Task: estimate the DFT (PBEsol) result for Sn7Si (R3m) (-0.75% biaxial strain in the (11-20) plane).
Answer: cell volume per atom 32.6 Å³/atom

Q: What does TM give for CdAl<sub>3</sub>N (Pm-3m)?
A: The cell volume per atom is 14.1 Å³/atom.

Task: estimate the r2SCAN+D3(BJ) result for CuAgHgGeS3Te (P1).
Answer: cell volume per atom 22.9 Å³/atom

Task: estimate the r2SCAN meta-GGA result for HfZrPdZn (P4mm).
Answer: cell volume per atom 18.2 Å³/atom

Task: estimate the BEEF-vdW result for Pb2Zn2STe2Se (Pm).
Answer: cell volume per atom 30.9 Å³/atom

Q: What does DFT (PBEsol) give for Ba<sub>2</sub>AgAs (R-3m)?
A: The cell volume per atom is 38.1 Å³/atom.

Task: estimate the r2SCAN meta-GGA result for In4AlGaN6 (Pm) (+1% uniaxial strain along [100]).
Answer: cell volume per atom 13.9 Å³/atom

Task: estimate the r2SCAN meta-GGA result for KClF<sub>6</sub> (R-3) (uniaxially strained by +0.75% along [11-20]).
Answer: cell volume per atom 14.1 Å³/atom

Q: What does HSE06 hybrid DFT give for Cs<sub>2</sub>SnHgBr<sub>6</sub> (R-3) (biaxially strained by +3.6% in the (0001) plane)?
A: The cell volume per atom is 38.6 Å³/atom.

Q: What does DFT-LDA give for TiSi2-type TiGe<sub>2</sub> (biaxially strained by +2% in the (100) plane)?
A: The cell volume per atom is 15.7 Å³/atom.
When unstrained TiGe2 (Fddd) is measured, the volume is 15.97 Å³/atom (diffraction).

Q: What does HSE06 hybrid DFT give for NiCu<sub>2</sub> (P-3m1) (uniaxially strained by +2.25% along [11-20])?
A: The cell volume per atom is 11.4 Å³/atom.

Q: What does SOGGA give for Sc<sub>2</sub>FeRuIn<sub>2</sub> (Amm2) (uniaxially strained by +2.4% along [100])?
A: The cell volume per atom is 17.3 Å³/atom.